Simulation summary

## Cs$_2$AgBiCl$_6$ double perovskite, -0.8% biaxial strain in the (001) plane
PBEsol results
remark: without LO-TO splitting
top optical phonon: 278 cm-1
observed: unstrained Cs2AgBiCl6 (Fm-3m): highest zone-centre phonon = 280 cm⁻¹ (single crystal, Raman spectroscopy at 532 nm)

## La$_6$N$_2$O$_2$SeS$_3$ in Cm
SevenNet-0 (machine-learned potential) results
transverse speed of sound in a polycrystal: 2.375 km/s
elastic Debye temperature: 275.6 K